Simulation summary

Crystal  Symmetry  Functional  Volume [Å³/atom]  observed
SeS3  Im-3m  r²SCAN+D4  18.1  -
In$_{2}$HgSe$_{4}$  C2, monoclinic  PET-OMAD-S (machine-learned potential)  28.2  In2HgSe4 (I-4): volume 28.00 Å³/atom (diffraction)
vacancy-ordered double perovskite potassium hexachlorotitanate(IV)  No. 225  r2SCAN meta-GGA  26.1  volume 26.08 Å³/atom (diffraction)
Ga3AsP2O12  C2  r2SCAN meta-GGA  13.2  -
Pt$_{3}$PdS$_{4}$  Fmmm, orthorhombic  r²SCAN+rVV10  18.5  -
C  Fmmm, orthorhombic  DFT-LDA  8.6  volume 8.74 Å³/atom (diffraction)
NaInS2  R-3m  DFT-LDA  20.2  volume 20.76 Å³/atom (diffraction)
BiNa$_{3}$  Fm$\bar{3}$m, cubic  PET-OMAD-S (machine-learned potential)  27.5  -